Computed values

compound & space group & case & theory & remark & result & experiment \\
\hline
Sc3In2N5 & C2/m & (100) surface, 9.2 Å film & GGA-PBEsol & - & E$_{vac}$ − E$_F$ 5.17 eV & - \\
clausthalite (lead monoselenide) & - & - & MACE-MPA-0 (machine-learned potential) & - & K$_0$ 44 GPa & bulk modulus 54.1 GPa \\
Fe3 Pt1 & - & (111) slab, ~9 Å thick, outermost Fe replaced by Cu & GGA-PBEsol & - & E$_{vac}$ − E$_F$ 4.85 eV & - \\
hexagonal S4 Sb1 V1 & P$\bar{6}$m2 & germanium-on-antimony substitution (Ge$_\text{Sb}$), 1 out of 4 & PBE+D3(BJ) & doubtful & total spin magnetic moment of the cell 2.275 μ_B & - \\
Cu6 Ni1 & - & (001) slab, thickness ≈ 8 Å, indexed as {311} in the underlying cubic cell, Ag substituted for the outermost Cu & DFT-LDA & - & E$_{vac}$ − E$_F$ 4.59 eV & - \\
WSiC2 & P63mc & (11-20) surface, 7.7 Å film & GGA-PBEsol & - & E$_{vac}$ − E$_F$ 4.74 eV & - \\
β-plumbous oxide & - & freestanding sheet, 1 monolayer & r²SCAN & - & m$_e$* 0.41 mₑ & - \\
tetragonal C1 Hf2 N1(110) surface & P4/mmm & slab thickness = 4.5 Å & rev-vdW-DF2 & - & DOS within ~0.2 eV of E$_F$ 0.303 states/eV per atom & - \\
hexagonal Mn3 Sn1 & P6$_3$/mmc & - & GGA-PBEsol & doubtful & DOS within ~0.2 eV of E$_F$ 0.962 states/eV per atom; degree of spin polarisation around E$_F$ 17.77 % & - \\
D019 ZrNi$_3$ & - & neutral zirconium on the nickel site (Zr$_\text{Ni}$), 24 atoms per supercell & GGA-PBEsol & - & DOS within ~0.4 eV of E$_F$ 0.537 states/eV per atom & - \\
diamond-cubic germanium(111) surface & Fd$\bar{3}$m & hydrogen-terminated film, 6.7 Å thick & HSEsol & - & ionization energy 5.06 eV & - \\
hexagonal molybdenum diphosphide & P6$_3$/mmc & tantalum-on-molybdenum substitution (Ta$_\text{Mo}$), 1 out of 8 & GGA-PBE & - & lattice parameter along the a axis 3.371 Å; unit-cell edge length c 10.18 Å; average distance from the impurity site to the 6 nearest atoms 2.467 Å; relative variation of the volume per atom 0.790 % & - \\